Computed values

r2SCAN gives tetragonal Cu8 Pd1 (I4/mmm) a volume of 12 Å3/atom.
PBEsol gives tetragonal Co4 Cu1 Rh1 Ti2 (P4/mmm) (at 7.5 GPa) a unit-cell edge length a of 3.604 Å, a unit-cell edge length c of 13.92 Å, a mass density of 9.147 g/cm³, an average nearest-neighbour interatomic distance of 2.486 Å, a shortest center-to-vertex distance in the Cu coordination polyhedron of 2.460 Å and a maximum first-shell bond length around copper of 2.549 Å.
TPSS predicts that monoclinic Hf2 Nb1 S8 Sn1 (P2/m) has a computed band gap of 0.0 eV.
PBEsol predicts that cubic In2 Lu6 O1 (Fm-3m) (+2% biaxial strain in the (001) plane) has an electronic density of states near the Fermi level (within about 0.2 eV) of 0.876 states/eV per atom, a strain energy per atom of 6.594 meV per atom and an average in-plane stress (σxx + σyy)/2 (tensile > 0) of 2.405 GPa.
optB88-vdW gives CdI2-type titanium(IV) telluride a volume of 28 Å3/atom. Measurements on it find a volume of 26.76 Å³/atom (diffraction).
r2SCAN gives orthorhombic Pt1 Ru2 W1 (Amm2) a maximum first-shell bond length around tungsten of 2.958 Å.
PBEsol predicts that monoclinic Mo1 Pd1 S4 (P21/c) has a min. optical phonon freq. at Γ (imag. as negative) of 97.63 cm-1.
r2SCAN gives cubic P1 Zn4 (Pm-3m) a volume of 20 Å3/atom.
GLLB-SC predicts that spinel CdAl2O4 (Fd-3m) (at 4 GPa) (remark: doubtful) has a hole effective mass mh* harmonically averaged over directions of 0.974 m_0.
OFR2 predicts that monoclinic C1 Cr2 Si2 Y2 (C2/m) has an electronic density of states near the Fermi level (within about 0.2 eV) of 0.401 states/eV per atom.
r2SCAN predicts that tetragonal Al5 Cu4 Mn1 (P4/mmm) (-2.25% biaxial strain in the (100) plane) has a net magnetic moment μ of 0.2 μ_B/atom.
r²SCAN+rVV10 predicts that FeNiTe (P-3m1) has a net magnetic moment μ of 1.1 μ_B/atom.
BEEF-vdW gives tetragonal Cu4 Mn1 S5 (I-4) (remark: doubtful: it includes the strain energy of another functional's geometry) an enthalpy of formation of -0.3 eV/atom.
r2SCAN gives orthorhombic Ca1 Mn2 O5 (Pmmn) (+3% uniaxial strain along [001], other dimensions held) an average nearest-neighbour interatomic distance of 1.890 Å, a shortest center-to-vertex distance in the O coordination polyhedron of 1.749 Å and a maximum first-shell bond length around oxygen of 1.929 Å.
r2SCAN predicts that monoclinic Ga3 In3 P1 Sb5 (Pm) has an enthalpy of formation of -0.2 eV/atom.
MS1 gives Ga2Al4Sb5P (P3m1) an enthalpy of formation of -0.2 eV/atom.
MACE-MPA-0 (machine-learned potential) gives Ta3V3In2 (I4mm) a G_Hill of 60.31 GPa, an isotropic Young's modulus in the Voigt–Reuss–Hill (VRH) scheme of 159.9 GPa, an elastic stiffness c11 of 230.7 GPa, an elastic stiffness c12 of 95.66 GPa, an elastic stiffness c13 of 128.1 GPa and an elastic stiffness c33 of 213.6 GPa.
SCAN+rVV10 gives orthorhombic Ag4 Au3 Sr2 (Fmmm) an electronic density of states near the Fermi level (within about 0.2 eV) of 0.327 states/eV per atom.
PBEsol gives tetragonal Ga1 Ni1 Zr4 (P4/mcc) (at 6 GPa) a reflectance at 589 nm of 62.47 %, an index of refraction at 589 nm of 2.534, an absorption index k at 589 nm of 3.810, an index of refraction at 193 nm of 1.522 and an absorption index k at 193 nm of 2.190.
r²SCAN+D4 predicts that Ga4TeSe3 (P63mc) (+1.5% uniaxial strain along [1-100]) has an electron effective mass m* of 0.12 m_0.
r2SCAN gives tetragonal Ir1 Ta2 W2 (I4/mmm) a volume of 16 Å3/atom.
MEAM (force field) predicts that tetragonal Mo1 Pd4 (I4/m) (+3% biaxial strain in the (001) plane) has a strain energy per atom of 11.72 meV per atom and an average in-plane stress (σxx + σyy)/2 (tensile > 0) of 3.873 GPa.
HSE06 predicts that Co4PdSi5 (P4/m) has an electronic density of states near the Fermi level (within about 0.2 eV) of 0.217 states/eV per atom, a spin polarization ratio near the Fermi energy of -20.53 % and a largest atomic spin magnetic moment of 0.869 μB.
SevenNet-l3i5 (machine-learned potential) gives monoclinic Ca2 O8 V3 (C2/m) (+1.5% biaxial strain in the (001) plane, other dimensions held) a strain energy per atom of 4.045 meV per atom and an average in-plane stress (σxx + σyy)/2 (tensile > 0) of 3.343 GPa.
MACE-MPA-0 (machine-learned potential) predicts that monoclinic F34 Fe7 Sn7 (C2/m) (remark: not the ground state) has a bulk modulus of 48 GPa.
PBEsol gives Zr3TaC2N2 (R-3m) an enthalpy of formation of -1.4 eV/atom.
HSE06 predicts that tetragonal Cr1 O6 Sr2 Ta1 (P4/mbm) (spins alternating (100) planes) has a net magnetic moment μ of 0.0 μ_B/atom.
mTASK gives GeIn2S4 (C2/m) a computed smallest direct gap of 1.696 eV.
HSE06 gives zinc-blende InSb (F-43m) (-0.8% biaxial strain in the (110) plane) a computed band gap of 0.4 eV. As measured, unstrained InSb (zincblende, F-43m) has a band gap of 0.18 eV (298 K).
HSE06 gives rhombohedral Bi1 I6 In1 Na2 (R3) a computed smallest direct gap of 2.268 eV and a hole effective mass mh* harmonically averaged over directions of 0.449 m_0.
DD-r²SCANH gives orthorhombic C4H10N2O4 (P212121) (at 2 GPa) a computed band gap of 9.0 eV. Measurements on C4H10N2O4 (P212121) at ambient pressure find an optical gap of 5.1 eV (single crystal, UV-vis absorbance and diffuse reflectance edge).
HSE06+D3(BJ) gives triclinic C6H2B2Cl2O4 (P-1) (at 2 GPa) a computed band gap of 4.2 eV.